Calculated properties

At the r2SCAN+rVV10 level, CdSe (space group P4/nmm) shows a mean atomic volume of 24.7 Å³/atom. Measurements on CdSe (P63mc) find a volume of 28.05 Å³/atom (diffraction).